Calculated properties

Q: What does GGA-PBE give for Sc2GaN3 [P-3m1]?
A: The volume is 10.9 Å³ per atom.

Q: What does GGA-PBEsol give for CaMg2As2 [No. 164] (under biaxial strain of +1.6% in the (0001) plane)?
A: The volume is 23.4 Å³ per atom.
When unstrained CaMg2As2 (P-3m1) is measured, the volume is 23.26 Å³/atom (diffraction).

Task: estimate the GGA-PBE result for PdNiSi2 [P21/m] (+1.5% biaxial strain in the (001) plane).
Answer: volume 13.9 Å³ per atom

Task: estimate the SevenNet-l3i5 (machine-learned potential) result for BaMnAu2 [P4/mmm].
Answer: volume 24.0 Å³ per atom